Computed values

According to AM05, B4 ZnO has an atomic volume of 11.8 A^3/atom. Experiment gives it a volume of 11.90 Å³/atom (293 K, diffraction).
According to rVV10, GaSb-I has an atomic volume of 30.5 A^3/atom.
According to rev-vdW-DF2, orthorhombic GdPd [Cmcm] has an atomic volume of 22.7 A^3/atom. Experimentally, GdPd (Cmcm) has a volume of 22.41 Å³/atom (diffraction).
At the PBE0 level, cubic HoPt<sub>3</sub> [Pm-3m] shows an atomic volume of 16.9 A^3/atom. Experimentally, it has a volume of 16.78 Å³/atom (diffraction).
According to r²SCAN+D3, β-Bi<sub>2</sub>Mo<sub>2</sub>O<sub>9</sub> (remark: D3 may have made this false) has an atomic volume of 14.6 A^3/atom. As measured, Bi2Mo2O9 (P21/c) has a volume of 14.81 Å³/atom (diffraction).
According to GGA-PBEsol, orthorhombic K<sub>2</sub>AgVS<sub>4</sub> [Fddd] has an atomic volume of 25.2 A^3/atom. In the lab, it shows a volume of 26.18 Å³/atom (diffraction).
At the vdW-DF2 level, orthorhombic Ca<sub>2</sub>Ge shows an atomic volume of 29.1 A^3/atom. Experimentally, Ca2Ge (P63mc) has a volume of 31.39 Å³/atom (diffraction).
According to HSEsol, Ru2Si2U [No. 139] has an atomic volume of 16.1 A^3/atom. As measured, it has a volume of 16.32 Å³/atom (diffraction).
At the r2SCAN meta-GGA level, B2 RuGa shows an atomic volume of 13.5 A^3/atom. Experimentally, it has a volume of 13.64 Å³/atom (diffraction).
According to DFT-LDA, perovskite BaZrS3 [Pnma] has an atomic volume of 23.7 A^3/atom.
According to MS2, tetragonal UB<sub>4</sub> [P4/mbm] has an atomic volume of 9.6 A^3/atom. Experimentally, UB4 (P4/mbm) has a volume of 9.97 Å³/atom (diffraction).
At the SCAN level, rutile ZnF2 [P42/mnm] shows an atomic volume of 11.4 A^3/atom. Measurements on it find a volume of 11.55 Å³/atom (diffraction).
At the HSEsol level, monoclinic MoO<sub>2</sub> [P2<sub>1</sub>/c] shows an atomic volume of 10.7 A^3/atom. As measured, it has a volume of 10.83 Å³/atom (diffraction).
According to rev-vdW-DF2, B2 TiOs has an atomic volume of 14.6 A^3/atom. Experiment gives it a volume of 14.47 Å³/atom (diffraction).
At the BLYP level, L12 ScRh<sub>3</sub> shows an atomic volume of 15.9 A^3/atom. Measurements on it find a volume of 14.93 Å³/atom (diffraction).
At the PBE+D3 level, tetragonal PbO [P4/nmm] shows an atomic volume of 20.3 A^3/atom. Experiment gives it a volume of 19.83 Å³/atom (295 K, diffraction).
According to RPBE, orthorhombic CsTbCdSe<sub>3</sub> [Cmcm] has an atomic volume of 35.3 A^3/atom. Measurements on it find a volume of 31.23 Å³/atom (153 K, diffraction).
At the revPBE+D3 level, alpha-CuGaO<sub>2</sub> shows an atomic volume of 11.1 A^3/atom. In experiments on CuGaO2 (R-3m), the volume is 11.32 Å³/atom (diffraction).
According to revPBE+D3, orthorhombic VAu<sub>2</sub> [Cmcm] has an atomic volume of 15.7 A^3/atom. Measurements on VAu2 (Cmcm) find a volume of 15.93 Å³/atom (diffraction).
At the BLYP level, post-perovskite CaPtO<sub>3</sub> shows an atomic volume of 12.2 A^3/atom. In experiments on it, the volume is 11.40 Å³/atom (diffraction).
At the revPBE level, CsOs2O6 [Fd-3m] shows an atomic volume of 15.2 A^3/atom.
According to HSEsol, B2 NiGa has an atomic volume of 11.6 A^3/atom. In experiments on it, the volume is 12.02 Å³/atom (diffraction).
According to SCAN, fluorite-type BaF<sub>2</sub> has an atomic volume of 19.7 A^3/atom. Experimentally, BaF2 (Fm-3m) has a volume of 19.86 Å³/atom (diffraction).
According to GGA-PBEsol, Cs2AgSbCl6 double perovskite [Fm-3m] has an atomic volume of 29.6 A^3/atom. When it is measured, the volume is 30.32 Å³/atom (213 K, diffraction).
According to GGA-PBEsol, monoclinic KEuSiS<sub>4</sub> [P2<sub>1</sub>] has an atomic volume of 24.7 A^3/atom. In the lab, KEuSiS4 (P21) shows a volume of 24.64 Å³/atom (170 K, diffraction).
At the DFT-LDA level, HgTe [F-43m] shows an atomic volume of 33.3 A^3/atom. Measurements on it find a volume of 34.01 Å³/atom (diffraction).
At the GGA-PBEsol level, PbF2 [Fm-3m] shows an atomic volume of 17.1 A^3/atom. In the lab, PbF2 (Fm-3m) shows a volume of 17.46 Å³/atom (diffraction).
According to rVV10, TiBe12 [I4/mmm] has an atomic volume of 8.5 A^3/atom.
At the RPBE level, AgBiP2Se6 [R-3] (remark: it relaxed far from the starting structure) shows an atomic volume of 36.0 A^3/atom. In the lab, it shows a volume of 25.30 Å³/atom (293 K, diffraction).
According to PBE0, CsCl-type PdIn has an atomic volume of 17.5 A^3/atom.
According to r2SCAN meta-GGA, chalcopyrite CdSnAs2 [I-42d] has an atomic volume of 28.4 A^3/atom.
At the PBE0 level, Hf<sub>2</sub>InC MAX phase shows an atomic volume of 17.6 A^3/atom.